Calculations on CoSi2 (Pnnm) with PBEsol yield a volume of 13.1 Å³/atom. Experimentally, CoSi2 (Fm-3m) has a volume of 12.87 Å³/atom (diffraction).
Calculations on rutile VO2 (P42/mnm) (+4.5% shear strain between [001] and [100]) with HSE06 yield a net moment of 0.33 μB/atom.